DFT results

We ran DFT (r2SCAN) on SrIn3Sn2 (Cmmm) and found that its ΔHf is -0.22 eV atom⁻¹.

We ran r²SCAN+rVV10 on NaSb (Cmcm) and found that its ΔHf is -0.39 eV atom⁻¹. As measured, NaSb (P21/c) has a formation enthalpy of -66.2 kJ/mol (at 298 K).

When KC2N3 (P2/c) is calculated with HSE06+D3, the ΔHf is -0.25 eV atom⁻¹.

We ran optB86b-vdW on NbMoN (P4/nmm) and found that its ΔHf is -0.92 eV atom⁻¹.

When Ba3PdGa5 (P-62m) is calculated with DFT-PBEsol, the ΔHf is -0.50 eV atom⁻¹.

We ran DFT (r2SCAN) on Ba6PdPt (R-3) and found that its ΔHf is -0.44 eV atom⁻¹.

We ran DFT (r2SCAN) on Rb4(TeO3)Te (P3m1) and found that its ΔHf is -1.49 eV atom⁻¹.

We ran r²SCAN+rVV10 on CsAuBrCl2 (I4/mmm) and found that its ΔHf is -1.21 eV atom⁻¹.